{"formula": "A15 V3Si", "sg": "Pm-3n", "case": "-2% uniaxial strain along [110]", "xc": "DFT-r2SCAN", "volume [Å³/atom]": 13, "measured": "unstrained V3Si (Pm-3n): volume 13.03 Å³/atom (diffraction)"}
{"formula": "BaSr₂La", "sg": "P4/mmm", "xc": "DFT-PBEsol", "elastic Debye temperature [K]": 112.0}